Computed values

At the r²SCAN+U level, BaGa4O7 (Pmn21) (no spin) shows a heat of formation of -2.37 eV/atom.
As measured, GeO2 (amorphous, vitreous) has a Young's modulus of 45 GPa (77 K) and a shear modulus of 18.1 GPa (298 K). As measured, GeO2 (rutile, P42/mnm) has a bulk modulus of 258 GPa (K' fixed at 7). At the HSE06 hybrid DFT level, GeO2 (Pa-3) shows a Young's modulus E from the HSE06 hybrid functional of 436 GPa, a shear modulus (HSE06) of 174 GPa and a volumetric elastic modulus of 291 GPa.
According to r2SCAN meta-GGA, the praseodymium zinc tungsten nitride PrZn₃WN₅ (Ima2) has a density ρ of 7.44 g/cc and an E_hull (compound itself excluded from the hull) of 13 meV atom⁻¹.
At the derived from diffusion Monte Carlo on cohesion (with LDA's fixed nodes) and from the RPA on formation and cohesion (on r²SCAN's orbitals) level, LiI (Fm-3m) shows a cohesive energy missed by the RPA of 0.20 eV/atom.
At the r2SCAN meta-GGA level, BaCa₂MnPHF₄ (R3m) shows a shear modulus of 30 GPa and a Young's modulus (Y) of 78 GPa.
At the r2SCAN meta-GGA level, the (010) surface of MoMn4C2 (Cmcm) shows a surface energy γ of 1.74 J/m².
At the r2SCAN meta-GGA level, the CsMn₄SbS₃(010) surface (Cmcm) shows a VBM depth below vacuum of 3.03 eV.
At the r2SCAN meta-GGA level, YbZnCl5 (C2/m) shows a density ρ of 3.51 g/cc and a cohesive energy of the solid of 3.34 eV/atom.
Experiment gives CdIn2S4 (Fd-3m) a band gap of 2.3 eV (spinel). According to DD-r²SCANH with spin-orbit coupling, spinel CdIn₂S₄ has a theoretical energy band gap of 2.67 eV.
According to r2SCAN meta-GGA, the zinc hafnium oxide ZnHf₂O₅ (Pca2₁) has a magnetization M of 0.00 μB per atom.
According to r2SCAN meta-GGA, the strontium copper fluoride SrCu₂F₆ (Pbcn) has a cell volume per atom of 13.3 A^3/atom.
At the r²SCAN+rVV10 level, the bismuth indium tungsten selenide BiInWSe₅ (P3) shows a density ρ of 7.17 g/cc, an E_hull (compound itself excluded from the hull) of 52 meV atom⁻¹ and a cohesive energy of the solid of 3.91 eV/atom.
At the r²SCAN+rVV10 level, the cesium lead vanadium selenide CsPbVSe₄ (P2₁/c) shows a density ρ of 5.19 g/cc, an E_hull (compound itself excluded from the hull) of 2 meV atom⁻¹ and a cohesive energy of the solid of 3.73 eV/atom.
According to r²SCAN+rVV10, the magnesium vanadium selenide MgV₂Se₄ (P2₁/m) has a highest magnetic moment on any atom of 1.93 Bohr magnetons, a saturation magnetic polarisation J_s of 0.33 T, a magnitude of the spin polarization at the Fermi level of 100 % and a FM stabilisation energy against the most favourable competing order of 9 meV per magnetic atom.
At the HSE06 hybrid DFT level, BaIn2Te4 (Cccm) shows a theoretical energy band gap of 1.65 eV.
At the r2SCAN meta-GGA level, Fe₄CoSiB₂ (I4/mcm) shows a heat of formation of -0.22 eV/atom.
At the r²SCAN+rVV10 level, the titanium tungsten oxide TiWO₅ (P1̄) shows a heat of formation of -2.73 eV/atom.
According to r2SCAN meta-GGA, the strontium silver gallium selenide SrAg₃GaSe₄ (C2/c) has a cell volume per atom of 23.6 A^3/atom.
At the HSE06+D3 level, MoOBr₂ (C2/c) shows a magnetization M of 0.00 μB per atom.
Experiment gives SiO2 (P3121) a volume of 12.62 Å³/atom (diffraction). At the r2SCAN meta-GGA level, SiO₂ (I4̄2d) shows a cell volume per atom of 14.9 A^3/atom.
At the r²SCAN+rVV10 level, Bi₂B₉S₉ (P1̄) shows a bulk modulus of 44 GPa.
According to r2SCAN meta-GGA, the zirconium germanide ZrGe₇ (Pmma) (remark: the magnetic order is undecided) has a highest magnetic moment on any atom of 0.20 Bohr magnetons, a saturation magnetic polarisation J_s of 0.00 T, a magnitude of the spin polarization at the Fermi level of 0.00 % and a FM stabilisation energy against the most favourable competing order of 0.0 meV per magnetic atom.
At the r²SCAN+rVV10 level, the indium tin oxide In₂Sn₂O₅ (P2₁/m) shows a magnetization M of 0.00 μB per atom.
At the r2SCAN meta-GGA level, intermetallic Pt₂CoGa (I4/mmm) shows a bulk modulus of 213 GPa.